At the SevenNet-l3i5 (machine-learned potential) level, CdPbO3 in R32 shows a bulk modulus of 113 GPa.

When CdTe (F-43m) is measured, the volume is 34.01 Å³/atom (diffraction). At the PBEsol level, zinc-blende CdTe in F-43m shows a volume of 34.2 Å³/atom.

At the PBEsol level, Ga2AlN3 in P3m1 (pressurized to 6 GPa) shows a mean electron mass of 0.24 m_e.

At the LDA level, ScAl3O6 in R3 (biaxially strained by -1.5% in the (0001) plane) (remark: doubtful) shows a hole mass (harmonic mean over directions) of 2.843 m_e.

As measured, WSi2 (I4/mmm) has a highest zone-centre phonon of 450 cm⁻¹ (film, Raman scattering). At the optB88-vdW level, tetragonal WSi2 in I4/mmm (-0.75% uniaxial strain along [100]) (remark: without LO-TO splitting) shows a top optical phonon of 423 cm-1.

According to LDA, Cd2SbBr in P3m1 has a density of states within about 0.4 eV of the Fermi level of 0.220 states/eV per atom.

At the LDA level, Mo2S2SeTe in P3m1 (biaxially strained by -3% in the (0001) plane) shows a volume of 18.2 Å³/atom.

According to PBEsol, Ga4AlP5 in R3m (+4.5% shear strain between [11-20] and [1-100]) has a mean electron mass of 0.37 m_e.